Compound & Symmetry & Case & Theory & Remark & Conduction band minimum below the vacuum level [eV] & experiment \\
\hline
CaCd2C3N6 & C2/m, #12 & (010) facet, 5.3 Å slab & DFT-PBEsol & - & 2.82 & - \\
γ-TaNO & - & (100) facet, 18.7 Å slab & DFT-PBE & - & 4.58 & - \\
InGa2Al2Sb5 & R3m, #160 & (11-20) facet, 6.7 Å slab & DFT-PBE & - & 4.58 & - \\
ZnSnSb2 & I-42d, #122 & (110) facet, 8.9 Å slab & DFT-r2SCAN & - & 4.48 & - \\
cubic SrF2 & Fm-3m, #225 & (111) facet, 6.6 Å slab & DFT-PBEsol & - & 1.30 & - \\
LuF3 & P-3c1, #165 & (0001) facet, 6.8 Å slab & DFT-PBE & - & 2.26 & - \\
matlockite-type BaFCl & - & (100) facet, 8.9 Å slab & DFT-PBE & - & 1.29 & - \\
ScInN2 & - & thin film exposing the (110) face, t_film ≈ 9 Å, surface ∥ parent {100}_cubic & DFT-PBEsol & - & 3.77 & - \\
GeBi2Te4 & R3m, #160 & 2D sheet, 1-layer & DFT (LDA) & doubtful & 5.01 & - \\
InAlPAs & R3m, #160 & (11-20) facet, 6.1 Å slab & DFT-PBEsol & - & 4.87 & - \\
LiAg3Cl4 & C2/m, #12 & (100) facet, 6.4 Å slab & HSE06@PBE & - & 3.54 & - \\
thortveitite (Sc2Si2O7) & C2/m, #12 & (110) facet, 5.1 Å slab & DFT-PBEsol & - & 3.29 & - \\
anatase HfO2 & - & (100) facet, 4.0 Å slab & HSE06@PBE & - & 2.38 & HfO2 (phase not stated): electron affinity 2.7 eV \\
WSSe & Cm, #8 & 2D sheet, 1-layer & r2SCAN+rVV10 & - & 3.74 & - \\
HInO2 & Pmn21 & (100) surface, 10.0 Å film & LAK & - & 4.52 & - \\
Ge & P43212, #96 & (001) facet, 8.8 Å thick hydrogen-passivated film & DFT-PBE & - & 3.72 & - \\
BiSbTe3 & - & sheet & RPBE & - & 4.31 & - \\
Au2O3 & Fdd2, #43 & (010) facet, 6.4 Å slab & HSE06@PBE & - & 6.32 & - \\
alpha-MoTe2 & - & 2D sheet, 1-layer & rev-vdW-DF2 & - & 3.97 & MoTe2 (P63/mmc): electron affinity 4.14 eV (film, 5.6 nm, UPS valence edge combined with the Tauc gap) \\
Hf2ZrSeS5 & - & 2D sheet & DFT-r2SCAN & - & 5.14 & - \\
GeS & R3m, #160 & (11-20) facet, 22.6 Å slab & DFT-PBEsol & - & 4.14 & GeS (Pnma): electron affinity 4.11 eV (photoemission ionisation energy minus band gap) \\
In6Te3Se2S & Cm, #8 & 2D sheet, 2 ML & PBE+D3(BJ) & doubtful & 4.47 & - \\
SnBiSbSe4 & - & 2D sheet & DFT-PBEsol & doubtful & 5.04 & - \\
Ga2AlP3 & Imm2, #44 & (100) facet, 3.9 Å slab & DFT-PBEsol & - & 3.84 & - \\